SCAN predicts that monoclinic Ge7Si5 in No. 8 has a computed widest DOS gap near the Fermi level EF of 0.582 eV and a computed occupied-unoccupied gap of 0.582 eV. TASK predicts that a neutral cadmium vacancy (next to 3 S and 1 Te) in trigonal Cd3HgSTe3 in No. 156 (supercell size: 32 atoms) has a computed widest DOS gap near the Fermi level EF of 1.372 eV and a computed occupied-unoccupied gap of 0.000 eV. LDA predicts that a substitutional gold impurity at the beryllium site in tetragonal BeTeO4 in No. 82 (1 out of 5) has a computed widest DOS gap near the Fermi level EF of 1.554 eV and a computed occupied-unoccupied gap of 0.270 eV. When PtO (phase not stated) is measured, the band gap is 1.3 eV (anodic passive film on the metal). r²SCANh predicts that PtO in P42/mmc has a computed widest DOS gap near the Fermi level EF of 0.509 eV and a computed occupied-unoccupied gap of 0.509 eV. SCAN predicts that a substitutional oxygen impurity at the nitrogen site (next to 3 Ge and 1 Zr) in rhombohedral Zr3Ge3N8 in No. 166 (1 out of 16) has a computed widest DOS gap near the Fermi level EF of 1.546 eV and a computed occupied-unoccupied gap of 0.000 eV. As measured, undoped PbS0.5Se0.5 (alloy, Fm-3m) has a band gap of 0.33 eV (300 K). PBEsol predicts that a substitutional aluminum impurity at the lead site in rhombohedral Pb2SSe in No. 166 (1 out of 14) has a computed widest DOS gap near the Fermi level EF of 0.506 eV and a computed occupied-unoccupied gap of 0.000 eV. PBEsol gives a neutral gallium vacancy (site 1 of 3) in rhombohedral InGa3AlP5 in No. 160 (supercell size: 40 atoms) a computed widest DOS gap near the Fermi level EF of 1.033 eV and a computed occupied-unoccupied gap of 0.000 eV. Measurements on Al0.5In0.5P (alloy, F-43m) find a smallest direct gap of 2.69 eV (film, 5 K). optB88-vdW gives a neutral phosphorus vacancy (next to 1 Al and 3 In) in CuPt-type InAlP2 (supercell size: 28 atoms) a computed widest DOS gap near the Fermi level EF of 1.348 eV and a computed occupied-unoccupied gap of 0.000 eV. PBEsol predicts that a neutral cesium vacancy in tetragonal Cs2PdCl4 in No. 123 (supercell size: 28 atoms) has a computed widest DOS gap near the Fermi level EF of 1.796 eV and a computed occupied-unoccupied gap of 0.000 eV. GFN1-xTB (tight binding) predicts that MoWSSe3 in P3m1 has a computed widest DOS gap near the Fermi level EF of 1.250 eV and a computed occupied-unoccupied gap of 1.250 eV. HSE06 gives a neutral gallium vacancy in rhombohedral ZnGaPS in No. 160 (supercell size: 28 atoms) a computed widest DOS gap near the Fermi level EF of 1.269 eV, a computed occupied-unoccupied gap of 0.613 eV, a total magnetic moment per cell of 3 Bohr magnetons and a maximum local spin moment of 0.361 Bohr magnetons. LDA gives a substitutional phosphorus impurity at the sulfur site in molybdenite (MoS2) in No. 194 (1-in-16 doping, with +1.5% equibiaxial strain parallel to (0001)) a computed widest DOS gap near the Fermi level EF of 0.277 eV and a computed occupied-unoccupied gap of 0.000 eV. LDA predicts that a neutral antimony-on-bismuth antisite defect (site 2 of 2) in trigonal GeBi2Sb2Te7 in No. 156 (supercell size: 36 atoms) has a computed widest DOS gap near the Fermi level EF of 0.246 eV and a computed occupied-unoccupied gap of 0.246 eV. In experiments on SiO2 (P3221), the band gap is 9.0 eV (quartz, approximate). PBE+D3(BJ) gives α-quartz SiO2 in No. 154 a computed widest DOS gap near the Fermi level EF of 5.673 eV and a computed occupied-unoccupied gap of 5.673 eV. HSE06 gives tetragonal KLiTe in No. 129 (at a (001) biaxial strain of +1.5%) a computed widest DOS gap near the Fermi level EF of 3.349 eV and a computed occupied-unoccupied gap of 3.349 eV. PBEsol0 gives a neutral molybdenum-on-sulfur antisite defect (next to 2 Mo and 1 W) in a sheet of W2MoS6 (supercell size: 27 atoms) (remark: doubtful) a computed widest DOS gap near the Fermi level EF of 2.179 eV.